Simulation summary

At the PBE+U level, double perovskite La2CrFeO6 in P2_1/c shows a cell volume per atom of 12.4 Å^3/atom. According to GGA-PBEsol, monoclinic Ag5 Cu1 Sn2 in Pm has a cell volume per atom of 17.5 Å^3/atom. According to GGA-PBEsol, orthorhombic C3 Si1 in Imm2 (+1% [100] uniaxial strain) has a cell volume per atom of 8.1 Å^3/atom. At the GGA-PBEsol level, orthorhombic Ca1 O6 Pt3 in Cmmm shows a cell volume per atom of 11.8 Å^3/atom. According to GGA-PBEsol, trigonal Hg2 Sb2 Te5 in P3m1 (P3m1 chemical order, 29% hetero-pairs) has a cell volume per atom of 29.2 Å^3/atom. At the GGA-PBE level, trigonal ordered In0.5Ga0.5N in P3m1 shows a cell volume per atom of 13.9 Å^3/atom. According to GGA-PBE, cubic BaTiO3 in Pm-3m (-0.8% biaxial strain in the (001) plane) has a cell volume per atom of 13.0 Å^3/atom. Experiment gives unstrained BaTiO3 (Pm-3m) a volume of 13.14 Å³/atom (298 K, diffraction). At the GGA-PBEsol level, orthorhombic ordered InTe0.5S0.5 in Fmmm (-1% (001) biaxial strain) shows a cell volume per atom of 27.7 Å^3/atom.